DFT results

Task: estimate the PBE+rVV10L result for the (110) surface of Li2AuGa (space group F-43m) (10.9 Å film).
Answer: density of states within about 0.2 eV of the Fermi level 0.358 states/eV per atom

As measured, MgSiO3 (Pbca) has a Poisson's ratio of 0.215 (295 K, Voigt-Reuss-Hill average of measured elastic constants). As measured, MgSiO3 (enstatite, orthorhombic pyroxene) has a shear modulus of 75.7 GPa (298 K, isotropic average). As measured, MgSiO3 (perovskite, Pnma) has a longitudinal speed of sound of 10.94 km/s (298 K, isotropic average). As measured, MgSiO3 (phase not stated) has a Young's modulus of 90 GPa (ceramic).
Task: estimate the PBE result for MgSiO3 (space group C2/m).
Answer: hole mass (harmonic mean over directions) 2.775 m_e, shear modulus (Hill average) 77.29 GPa, Young's modulus (Hill average) 189.7 GPa, Poisson's ratio (Hill average) 0.227 and longitudinal speed of sound in a polycrystal 8.253 km/s

Task: estimate the PBEsol result for a (010) slab of ZrNb3 (space group Cmmm) (d_slab = 7.2 Å).
Answer: density of states within about 0.2 eV of the Fermi level 1.443 states/eV per atom

Task: estimate the r2SCAN result for a neutral S vacancy in Zn2SSe (space group R3m) (28-atom cell, from the pure elements).
Answer: formation energy 4.13 eV

Task: estimate the PET-OMat-S (machine-learned potential) result for Hf3Nb2C2N3 (space group Imm2).
Answer: shear modulus (Hill average) 146.0 GPa, Young's modulus (Hill average) 368.9 GPa, highest zone-centre vibration of the computed cell 625.8 cm⁻¹, Poisson's ratio (Hill average) 0.263, longitudinal speed of sound in a polycrystal 6.373 km/s and transverse speed of sound in a polycrystal 3.614 km/s

Task: estimate the r²SCAN+SOC result for Zr2Rh (space group I4/mcm) (remark: doubtful: it includes the strain energy of another functional's geometry).
Answer: formation energy -0.59 eV/atom

Q: What does PBE give for a (010) slab of ordered Hf0.5Zr0.5O2 (space group Pmmn) (d_slab = 5.4 Å)?
A: The surface energy is 1.65 J/m2.

Q: What does PBE give for In substituting for Si (next to 6 Ni and 3 Pd) in Pd3Ni3GeSi2 (space group P-6) (16.7% In)?
A: The density of states within about 0.4 eV of the Fermi level is 0.329 states/eV per atom.

Task: estimate the PBEsol result for Pb substituting for Bi in Mg4GaBi (space group R-3m) (14.3% Pb).
Answer: density of states within about 0.4 eV of the Fermi level 0.189 states/eV per atom

Q: What does AM05 give for ZrGe2SiO8 (space group Pmmm)?
A: The volume is 10.2 Å³/atom.

Task: estimate the SevenNet-0 (machine-learned potential) result for SnSi2Ge3 (space group I-4m2).
Answer: formation energy 0.03 eV/atom

In experiments on Rb2SnCl6 (Fm-3m), the refractive index is 1.665 (powder, at 589 nm, grain immersion in white light).
Q: What does PBE give for vacancy-ordered double perovskite rubidium hexachlorostannate(IV)?
A: The mean electronic relative permittivity is 2.722, the long-wavelength refractive index (mean over directions) is 1.650 and the birefringence (extraordinary less ordinary index) is 0.000.